LDA run on WSi in No. 129 finished: atomic volume = 13.7 Å3/atom
SevenNet-l3i5 (machine-learned potential) run on HfNbF6 in No. 225 finished: atomic volume = 18.9 Å3/atom
HSE06 run on LaYMo2N6 in No. 6 finished: atomic volume = 16.0 Å3/atom
PBEsol+D3(BJ) run on sphalerite-type cadmium(II) telluride, under uniaxial strain of +2% in the [001] direction finished: atomic volume = 33.0 Å3/atom; vs measured: unstrained CdTe (F-43m): volume 34.01 Å³/atom (diffraction)
PET-OMat-S+D3(BJ) (machine-learned potential) run on CaBi2ZrO6 in No. 146, under 6 GPa pressure finished: atomic volume = 14.1 Å3/atom
AM05 run on NaLuS2 in R-3m finished: atomic volume = 21.5 Å3/atom; vs measured: volume 21.69 Å³/atom (300 K, diffraction)
rVV10 run on GeIn2S2Te2 in No. 160 finished: atomic volume = 26.9 Å3/atom
r²SCAN+SOC run on Cd3HgZn2Te3Se3 in Cm finished: atomic volume = 29.7 Å3/atom
HSE06 run on Zn2TiGeO6 in No. 146 finished: atomic volume = 9.8 Å3/atom
optB88-vdW run on Mn5Si in No. 155 (remark: doubtful: the cell isn't fully relaxed) finished: atomic volume = 10.9 Å3/atom
r2SCAN run on ordered W0.75Mo1.25Ta in No. 44 finished: atomic volume = 16.4 Å3/atom
r2SCAN run on BaSb2O6 (barium metaantimonate) in No. 123, -1% isotropic strain within the (001) plane finished: atomic volume = 13.8 Å3/atom; vs measured: unstrained BaSb2O6 (P-31m): volume 15.59 Å³/atom (294 K, diffraction)
r2SCAN run on Al6NP2As3 in No. 156 finished: atomic volume = 19.9 Å3/atom
MACE-MPA-0 (machine-learned potential) run on Sc6Bi2SbS3 in No. 12, under uniaxial strain of +1.6% in the [010] direction finished: atomic volume = 21.8 Å3/atom
BEEF-vdW run on B5N2P2As in No. 119 finished: atomic volume = 9.8 Å3/atom
HSE06 run on Ta2AgAl in No. 139 finished: atomic volume = 16.9 Å3/atom
PET-OMat-S (machine-learned potential) run on TaRuP in F-43m finished: atomic volume = 16.8 Å3/atom
PET-OMat-S (machine-learned potential) run on ScAlO3 in Pmc21 finished: atomic volume = 10.3 Å3/atom; vs measured: ScAlO3 (Pnma): volume 9.30 Å³/atom (293 K, diffraction)
MACE-MPA-0 (machine-learned potential) run on Cu3Zn in Pmm2 finished: atomic volume = 12.5 Å3/atom
PBEsol run on Sr3In4 in No. 71 (remark: doubtful: it relaxed to a cell whose proportions differ from the given one's by over 8%) finished: atomic volume = 31.5 Å3/atom
SevenNet-0 (machine-learned potential) run on MoRh2 in No. 194 finished: atomic volume = 14.9 Å3/atom
MACE-MPA-0 (machine-learned potential) run on ScIn2 in No. 191 finished: atomic volume = 23.3 Å3/atom
PET-OMat-S (machine-learned potential) run on AlB3N4 in No. 215, under 16 GPa pressure finished: atomic volume = 6.8 Å3/atom
SevenNet-0 (machine-learned potential) run on RhPtAl2 in Fm-3m finished: atomic volume = 14.1 Å3/atom
rev-vdW-DF2 run on GaSe (gallium monoselenide) in No. 194, initialized in the NiAs-type phase finished: atomic volume = 21.2 Å3/atom; vs measured: GaSe (P-6m2): volume 24.14 Å³/atom (diffraction)
HSE06 run on CsAlSeS in No. 40, under uniaxial strain of -0.5% in the [001] direction finished: atomic volume = 37.0 Å3/atom
PET-OMAD-S (machine-learned potential) run on KBaSb in No. 194 finished: atomic volume = 37.5 Å3/atom
MS1 run on Y2ZnNi3 in R-3m finished: atomic volume = 15.9 Å3/atom
PBEsol run on MgZn4Se2Te3 in I-4m2, -2.4% uniaxial strain along [001] finished: atomic volume = 26.3 Å3/atom
SCAN+rVV10 run on Na6OSe2 in No. 164 (remark: doubtful: the cell isn't fully relaxed) finished: atomic volume = 19.5 Å3/atom
HSE06 run on ScSnTe in No. 129, under 4 GPa pressure finished: atomic volume = 23.7 Å3/atom
HSEsol+SOC run on ordered Ba0.25Sr0.75NiSi in No. 107 finished: atomic volume = 23.6 Å3/atom